At the PBE+D3 level, ReSi (P2_13, #198) shows a lattice constant a of 4.755 Å. When ReSi (P213) is measured, a = 4.775 Å (powder). At the revPBE level, B2 ScAl shows a lattice constant a of 3.402 Å. Experiment gives ScAl (Pm-3m) a = 3.45 Å (CsCl type, 298 K). According to r2SCAN+D4, stibiocolumbite (NbSbO4) has a lattice constant a of 5.545 Å, a lattice constant b of 4.900 Å and a lattice constant c of 11.876 Å. In the lab, it shows a = 5.557, b = 4.932, c = 11.795 Å (diffraction, on the paper's own axes). At the B3LYP level, Ga4SnS7 (Pc, #7) shows a lattice constant a of 7.482 Å, a lattice constant b of 6.572 Å, a lattice constant c of 12.817 Å and a cell angle β of 105.76 degrees. In the lab, it shows a = 7.269, b = 6.361, c = 12.408 Å (293 K, X-ray diffraction, on the paper's own axes). According to PBE+D3, karrooite (MgTi2O5) (Cmcm, #63) has a lattice constant a of 3.731 Å, a lattice constant b of 9.750 Å and a lattice constant c of 10.034 Å. Experiment gives it a = 3.745, b = 9.728, c = 9.99 Å (diffraction, on the paper's own axes). According to optB86b-vdW, orthorhombic LiInS2 has a lattice constant a of 6.924 Å, a lattice constant b of 8.059 Å and a lattice constant c of 6.527 Å. Experimentally, it has a = 6.874, b = 8.033, c = 6.462 Å (orthorhombic wurtzite-type (beta-NaFeO2 type), Pna21 setting, X-ray diffraction, on the paper's own axes). According to DFT (LDA), Ca4GdO(BO3)3 (Cm, #8) has a lattice constant a of 7.950 Å, a lattice constant b of 15.735 Å, a lattice constant c of 3.488 Å and a cell angle β of 101.18 degrees. Experiment gives Ca4GdO(BO3)3 (Cm) a = 8.105, b = 16.032, c = 3.56 Å (295 K, powder XRD, on the paper's own axes). According to vdW-DF2, C15 LaPt2 (Fd-3m) has a lattice constant a of 8.133 Å. Measurements on it find a = 7.781 Å (diffraction).